Compound  Symmetry  System  Functional  Result  experiment
rhombohedral Li6UO6  R-3m  +1% axial strain in the [1-100] direction  r2SCAN meta-GGA  lattice parameter a 8.421 Å; unit-cell parameter c 7.342 Å; density ρ 4.181 g/cm³; mean NN distance 1.952 Å; smallest first-neighbour distance of uranium 2.092 Å; longest center-to-vertex distance in the U coordination polyhedron 2.098 Å  unstrained Li6UO6 (R-3m): a = 8.338, c = 7.352 Å (diffraction)
Ti2CdI4  C2/m  +0.8% biaxial strain in the (001) plane  r2SCAN meta-GGA  lattice parameter a 20.13 Å; b 3.765 Å; unit-cell parameter c 6.665 Å; density ρ 4.709 g/cm³; mean NN distance 2.935 Å; smallest first-neighbour distance of cadmium 3.765 Å  -